| crystal | theory | volume per atom [Å³/atom] | experimental value |
|---|---|---|---|
| laitakarite (Bi4Se3) | PET-OMat-S+D3(BJ) (machine-learned potential) | 29.9 | volume = 30.08 Å³/atom (diffraction) |